Computed values

| crystal | space group | method | result | lab value |
|---|---|---|---|---|
| SrCa₂N | #74 | r2SCAN | calculated bandgap 0.00 eV | - |
| RbCa₂InBr₆ | #38 | HSE06 | calculated bandgap 4.28 eV | - |
| Na₂HgO₂ | #139 | PBE | cell volume per atom 16.2 Å3/atom | volume 15.49 Å³/atom (diffraction) |
| RuP₄H₄ | #20 | r2SCAN | mass density 3.52 g/cm³; signed distance to the hull of all other phases (positive above) 22 meV per atom; crystal binding energy relative to isolated atoms 3.51 eV/atom | - |
| K₂CaCdAs₂ | #72 | HSEsol | calculated minimum direct band gap 1.58 eV; mass density 3.57 g/cm³; signed distance to the hull of all other phases (positive above) 35 meV per atom | - |
| high-temperature tetragonal La₂NiO₄ | - | r2SCAN linear response | magnon band width W_mag (linear-response method) 178 meV; Weiss constant θ from linear-response J_ij -543 K; spin-wave velocity v_sw from linear-response theory 74.3 km s⁻¹ | La2NiO4 (phase not stated): Curie-Weiss temperature -500 K (approximate, from high-temperature Curie-Weiss region above 200 K) |
| LiYSiO₄ | #60 | HSE06 | formation energy from the elements -3.10 eV/atom | - |
| LaNiP | P-6m2 | r2SCAN | mass density 6.60 g/cm³; signed distance to the hull of all other phases (positive above) 19 meV per atom; crystal binding energy relative to isolated atoms 5.25 eV/atom; density of states at the Fermi energy 0.44 per eV per atom | - |